Compound	Symmetry	System	Functional	Remark	Result	experimental value
tetragonal Zn4O3S	I-42m, #121	-	RPA@r2SCAN	doubtful: it includes the strain energy of another functional's geometry	formation energy -1.50 eV atom⁻¹	-
CuAu-type copper indium sulfide	-	-	LDA	-	absorption edge at α = 10 μm⁻¹ 1.605 eV; 589 nm reflectivity 28.01 %; index of refraction n for 589 nm light 2.912; 589 nm extinction coefficient 0.935; index of refraction n for 193 nm light 1.750; 193 nm extinction coefficient 1.992	CuInS2 (chalcopyrite, I-42d): refractive index 2.6
TiSn2S4Se2	Cm	-	r2SCAN+D3(BJ)	-	directionally averaged hole effective mass (harmonic mean) 0.421 m₀	-
trigonal MgCd5S4Te2	P3m1, #156	-	MACE-MPA-0 (machine-learned potential)	-	atomic volume 29.4 Å^3/atom	-
tetragonal ordered Hf0.5Zr0.5C	P4/mmm, #123	-	LDA	doubtful: it includes the strain energy of another functional's geometry	formation energy -0.99 eV atom⁻¹	-
orthorhombic RuNb2Cr2N5	Imm2, #44	-	GGA-PBEsol	-	formation energy -0.60 eV atom⁻¹	-
AgNi8In3	R3m	-	BEEF-vdW	-	DOS near EF (about ±0.4 eV) 1.080 states/eV per atom	-
MoCu	Pnma	-	EAM (force field)	doubtful: it relaxed to a cell whose proportions differ from the given one's by over 8%	atomic volume 14.1 Å^3/atom	-
monoclinic IrSbP	P21/c, #14	(001) in-plane biaxial strain of +0.8%	DD-RSH-CAM	-	calculated minimum direct band gap 1.324 eV	-
tetragonal TiIr2Al5	I4/mmm, #139	-	RPA@r2SCAN	-	formation energy -0.67 eV atom⁻¹	-
trigonal BiSc5Se6Te3	P3m1, #156	-	rev-vdW-DF2	-	formation energy -1.30 eV atom⁻¹	-
CsIn5S8	C2/m	-	HSE	-	calculated energy band gap 2.33 eV	-
cubic lithium superoxide	Fm-3m, #225	-	MACE-MPA-0 (machine-learned potential)	-	atomic volume 10.1 Å^3/atom	volume 8.59 Å³/atom (diffraction)
orthorhombic Cu5AuAg2In6Sn2	Fmm2, #42	(010) in-plane biaxial strain of +2.4%	r²SCAN	-	calculated energy band gap 0.00 eV	-
NbW6Al	P4/mmm	+2.4% biaxial strain in the (001) plane	r²SCAN	-	atomic volume 16.4 Å^3/atom	-
monoclinic PdCu4Ag2In2	C2/m, #12	-	GGA-PBEsol	-	atomic volume 14.9 Å^3/atom	-
tetragonal lutetium oxyiodide	P4/nmm, #129	cell parameters taken from NpOI	r2SCAN+D3(BJ)	-	compression modulus 20 GPa	-
rhombohedral Ga6AlSb6As	R3m, #160	under 2 GPa pressure	GGA-PBEsol	-	atomic volume 26.9 Å^3/atom	-
Pb2Hf2ZrO8	C2/m	-	MACE-MPA-0 (machine-learned potential)	-	compression modulus 96 GPa	-
tetragonal BaMnAs	P4/nmm, #129	-	GGA-PBEsol	-	formation energy -0.58 eV atom⁻¹	-
orthorhombic BAlPSb	I212121, #24	-	r²SCAN	-	me* 0.28 m₀	-
orthorhombic iron monoboride	Pnma, #62	collinear uudd ordering	LDA	-	max. atomic spin moment ms 0.008 μB	FeB (Pnma): ordered moment 1.1 μB (for Fe, 4 K, magnetisation)
rhombohedral PbAs2S4	R-3m, #166	-	LDA	-	compression modulus 56 GPa	-
RaMoF6	R-3m	-	r²SCAN	-	magnetization M 0.25 μB/atom	-